Calculated properties

Within r²SCAN, AgCu2Sc6 (Immm, orthorhombic) is found to have a distance between nearest copper atoms of 2.36 Å, a first-neighbor distance r(Sc–Cu) of 2.61 Å and a first-neighbor distance r(Sc–Ag) of 2.86 Å.

Within r²SCAN, As5GeSc6 (C2/m, monoclinic) is found to have a mean interband ε″ (800–2500 nm) of 18.

CrS4Se2W2 (R3m, rhombohedral) was studied in r²SCAN+rVV10 shifted to the HSE06 gap, where its theoretical onset–gap separation (E_onset − E_gap) equals 0.71 eV, its absorption threshold for vertical transitions at α = 10 μm⁻¹ equals 0.83 eV, its absorption coefficient at 589 nm from direct transitions equals 14 per μm and its ideal solar cell efficiency η (thickness L = 0.5 μm, direct absorption) equals 0.1 %.

Within r²SCAN, BaCu3Si2 (C2/m, monoclinic) is found to have an intensity reflection coefficient at 450 nm of 42 %, an intensity reflection coefficient at 550 nm of 45 %, an intensity reflection coefficient at 633 nm of 49 % and an intensity reflection coefficient at 650 nm of 50 %.

Within r²SCAN, CsNbO6Pu (Imma, orthorhombic) is found to have an energy separation to the next valence band of the same spin of 0.32 eV.

Within r²SCAN, Ba3In2Rh3 (Pnma, orthorhombic) is found to have a DOS at E_F of 0.67 per eV per atom.

Within r²SCAN, 27H-silicon carbide (P3m1, trigonal) is found to have a rate of change of the band gap with pressure of 0.5 meV/GPa, a theoretical volumetric deformation potential of the energy gap of -0.11 eV, a theoretical logarithmic volume derivative of the minimum direct bandgap of -0.36 eV and a B of 228 GPa. Experiment gives SiC (3C zinc blende, F-43m) a bulk modulus of 237 GPa (powder XRD in diamond anvil cell). Experiment gives SiC (3C, F-43m) a pressure slope of the gap of -3.4 meV/GPa (from re-analysis of measured pressure data).

GaInLa2Se5 (Cmc2_1, orthorhombic) was studied in r²SCAN+rVV10, where its density ρ equals 5.63 g/cm³.

Within r²SCAN+rVV10 shifted to the HSE06 gap, C10H8Cl2N2OPb (C2, monoclinic) is found to have a refractive index along the b axis at 589 nm of 1.87, a refractive index at 589 nm for light polarized at 30° to a of 1.94 and an index of refraction at 589 nm for light polarized 25° from the c-axis of 2.38.

Within r²SCAN+rVV10, InTi5Te8 (C2/m) is found to have a mean energy of the filled tellurium 5s states measured from the Fermi level of -11.67 eV, a 5p orbital population per Te atom (occupied states) of 4.5 and a mean energy of the filled tellurium 5p states measured from the Fermi level of -3.31 eV.

B3Br3H3N3 (Pnma, orthorhombic) was studied in HSE, where its theoretical energy gap equals 6.21 eV.

Within r²SCAN, AlNi3Pt4 (I4/mmm, tetragonal) is found to have a magnetic moment of 0.41 μB/atom.